Ba₂N (R-3m) / r2SCAN / volume 35.6 Å³ per atom [experimental value: volume = 35.03 Å³/atom (293 K, diffraction)]
Mg₂Ti(CN₂)N₂ (Pm), no spin / r²SCAN+rVV10 / volume 10.1 Å³ per atom
Sr₂AlIrS₅ (Cmcm) / r2SCAN / volume 21.6 Å³ per atom
Ba₂AgAu₆ (C2) / r2SCAN / volume 24.6 Å³ per atom
AgInO(AsO₄) (P-1) / r²SCAN+rVV10 / volume 12.9 Å³ per atom
SmAgUO₅ (P2₁/c) / r2SCAN / volume 15.1 Å³ per atom
Ge6Sb (R-3m) / r2SCAN / volume 25.1 Å³ per atom
SrMg(CO₃)₂ (R-3) / r2SCAN / volume 11.5 Å³ per atom
hollandite-type KCr₄O₈ / r2SCAN / volume 10.7 Å³ per atom
AlZrMoS5 (R-3m) / r²SCAN+rVV10 / volume 19.7 Å³ per atom
Ca₂La₃Ge₅ (P2₁/c) / r2SCAN / volume 26.6 Å³ per atom
Mg4Co4MnAl4Ge3O24 (R-3) / r2SCAN / volume 9.0 Å³ per atom
YSi₅ (P-3m1) / r2SCAN / volume 20.1 Å³ per atom
Ti₁₆CrAl₁₅ (P4/mmm) / r2SCAN / volume 16.1 Å³ per atom
RuNbO₅ (P2₁/c) / r²SCAN+rVV10 / volume 11.2 Å³ per atom
Co2Ru5 (P-3m1) / r2SCAN / volume 12.9 Å³ per atom